Ga3Al2As4Sb in R3m, -1.6% biaxial strain in the (0001) plane by GFN1-xTB (tight binding) → energy relative to the unstrained structure 4.684 meV atom⁻¹, average of the two in-plane principal stresses (tension taken as positive) -2.014 GPa
monoclinic Dy2 K1 Rb1 S4 in C2/m, No. 12, -3% isotropic strain within the (001) plane by DFT (PBE) → unit cell dimension a 14.78 Å, b 3.954 Å, c lattice constant 7.190 Å, ρ 4.628 g cm⁻³, nearest-neighbor distance averaged over all atoms 2.845 Å, minimum first-shell distance around K 3.156 Å
rhombohedral Al1 Ga2 In1 Sb4 in R3m, No. 160, -2% strain applied along the [11$\bar{2}$0] axis by DFT (PBEsol) → c lattice constant 43.35 Å, ρ 5.325 g cm⁻³, nearest-neighbor distance averaged over all atoms 2.667 Å, minimum first-shell distance around Ga 2.648 Å, longest center-to-vertex distance in the Ga coordination polyhedron 2.680 Å, mean lateral strain ε$_{lat}$ 0.509 %
Hf2Ta3C5 in R-3m, -1% uniaxial strain along [1-100] by RPBE → volume per atom 11.8 Å³ per atom
tetragonal Ca1 Cd1 O2 in P4/mmm, No. 123, (001) biaxial strain, ε$_∥$ = +3.6%, ε$_⊥$ = 0 by DFT-LDA → theoretical direct band gap 1.114 eV; vs measured: unstrained Cd0.5Ca0.5O (alloy, Fm-3m): optical gap 2.83 eV
cubic Al1 Mo6 Pt1 in Pm$\bar{3}$, No. 200 by PET-OMat-S (machine-learned potential) (remark: without LO-TO splitting) → ω$_{max}$(Γ) 333 cm-1
cubic Co1 Pt1 in Pm$\bar{3}$m, No. 221 by DFT (PBE) (remark: without LO-TO splitting) → ω$_{max}$(Γ) 196 cm-1
rhombohedral Ni2 S1 Te1 in R3m, No. 160, -1.2% isotropic strain within the (0001) plane by DFT-LDA → density of states N(E) averaged over approximately E$_F$ ± 0.2 eV 0.563 states/eV per atom, ⟨v$_F$⟩ 5.271 10⁵ m/s, energy relative to the unstrained structure 2.803 meV atom⁻¹, average of the two in-plane principal stresses (tension taken as positive) -2.334 GPa
orthorhombic C1 N4 Ti4 W1 in Imm2, No. 44 by r2SCAN meta-GGA → theoretical electronic band gap 0.00 eV
monoclinic Cd1 Mg2 O4 Zn1 in Pm, No. 6, -1.6% isotropic strain within the (001) plane by DFT (PBE) → longest center-to-vertex distance in the Zn coordination polyhedron 2.041 Å, lattice strain Δd/d$_0$ of the (001) planes 1.664 %
orthorhombic bismuth antimonate (BiSbO$_4$) in Cmmm, No. 65, at p = 12 GPa by r2SCAN meta-GGA (remark: without LO-TO splitting) → ω$_{max}$(Γ) 784 cm-1; vs measured: BiSbO4 (C2/c) at ambient pressure: highest zone-centre phonon 783 cm⁻¹ (powder, Raman)
S4 Sn1 Zr1, isolated sheet by r2SCAN+rVV10 → E$_{vac}$ − E$_{VBM}$ 6.90 eV
orthorhombic tantalum pentoxide (Ta$_2$O$_5$) in Pmmn, No. 59 by DFT (PBE) → ρ 7.398 g cm⁻³, nearest-neighbor distance averaged over all atoms 1.923 Å, unit cell dimension a 3.870 Å, b 13.13 Å, c lattice constant 3.905 Å, minimum distance from Ta to any other atom 1.884 Å; vs measured: Ta2O5 (β (orthorhombic)): density 8.18 g/cm³ (296 K)
trigonal Al5 In1 N6 in P3m1, No. 156, -0.8% isotropic strain within the (0001) plane by PET-OMAD-S (machine-learned potential) → energy relative to the unstrained structure 1.800 meV atom⁻¹, average of the two in-plane principal stresses (tension taken as positive) -3.233 GPa
tetragonal Co1 Cu1 Ti2 in P4/mmm, No. 123, +2% strain applied along the [100] axis by EAM (force field) → energy relative to the unstrained structure 1.079 meV atom⁻¹, uniaxial tensile stress (negative in compression) 1.356 GPa
trigonal As5 In6 P1 in P3m1, No. 156, +1.2% isotropic strain within the (0001) plane by PET-OMAD-S (machine-learned potential) → energy relative to the unstrained structure 2.916 meV atom⁻¹, average of the two in-plane principal stresses (tension taken as positive) 1.359 GPa
orthorhombic copper(I) sulfide (Cu$_2$S) in Cmcm, No. 63 by r2SCAN+rVV10 → volume per atom 15.8 Å³ per atom; vs measured: Cu2S (P43212): volume 15.02 Å³/atom (diffraction)
trigonal As1 Sb6 Si1 Zr10 in P$\bar{3}$1m, No. 162, under uniaxial strain of +2% in the [0001] direction, other dimensions fixed by SevenNet-0 (machine-learned potential) → energy relative to the unstrained structure 3.002 meV atom⁻¹, uniaxial tensile stress (negative in compression) 2.176 GPa
orthorhombic Ge1 Si9 in Imm2, No. 44 by DFT (PBEsol) → volume per atom 20.3 Å³ per atom
orthorhombic Ir2 Mn5 Mo1 in Amm2, No. 38, +1.6% isotropic strain within the (010) plane by DFT (PBEsol) → volume per atom 12.3 Å³ per atom
germanium selenide (GeSe), isolated sheet, under an in-plane biaxial strain of +0.8% by DFT-LDA → E$_{vac}$ − E$_{VBM}$ 4.52 eV
rhombohedral silver (Ag) in R$\bar{3}$m, No. 166, +3% strain applied along the [1$\bar{1}$00] axis by r2SCAN meta-GGA → c lattice constant 21.36 Å, ρ 10.25 g cm⁻³, nearest-neighbor distance averaged over all atoms 2.859 Å, minimum first-shell distance around Ag 2.859 Å, longest center-to-vertex distance in the Ag coordination polyhedron 2.946 Å, mean lateral strain ε$_{lat}$ -1.030 %; vs measured: unstrained Ag (cubic close-packed, Fm-3m): density 10.5 g/cm³
tetragonal Al2 Co1 Pt1 in P4/mmm, No. 123 by SevenNet-0 (machine-learned potential) → lowest q = 0 optical phonon frequency ν$_{opt}$ (minus sign if imaginary) 45.63 cm-1
trigonal Ge1 Mo1 O6 Sr1 in P312, No. 149, -2.25% isotropic strain within the (11$\bar{2}$0) plane by DFT (PBE) → CBM effective mass 0.81 m_e
MoO3, sheet by PBE+U → E$_{vac}$ − E$_{VBM}$ 8.47 eV
V3Mn3Ga5 in P63/mmc by DFT (PBE) → net spin moment 0.47 μB per atom
hexagonal Ga1 In1 O6 Y2 in P$\bar{6}$m2, No. 187, at p = 16 GPa by GW (G₀W₀@PBE) → theoretical electronic band gap 4.38 eV
cubic Bi1 Hg3 in Fm$\bar{3}$m, No. 225 by DFT (PBE) (remark: without LO-TO splitting) → ω$_{max}$(Γ) 50 cm-1
rhombohedral K6 Nb1 Se8 V1 in R3, No. 146 by DFT (PBE) → volume per atom 33.3 Å³ per atom
α-tungsten trioxide in P4/nmm, No. 129, -1% isotropic strain within the (100) plane by PBE0@PBE → theoretical electronic band gap 2.82 eV; vs measured: unstrained WO3 (monoclinic, P21/c): band gap 2.8 eV
ScVSi2 in Pmc21, +4.5% uniaxial strain along [001], other dimensions held by DFT (PBE) → density of states N(E) averaged over approximately E$_F$ ± 0.2 eV 0.468 states/eV per atom, energy relative to the unstrained structure 16.20 meV atom⁻¹, uniaxial tensile stress (negative in compression) 7.359 GPa
hexagonal Pb1 S2 Ta1 in P6$_3$/mmc, No. 194 by DFT (PBE) (remark: doubtful) → density of states N(E) averaged over approximately E$_F$ ± 0.2 eV 0.368 states/eV per atom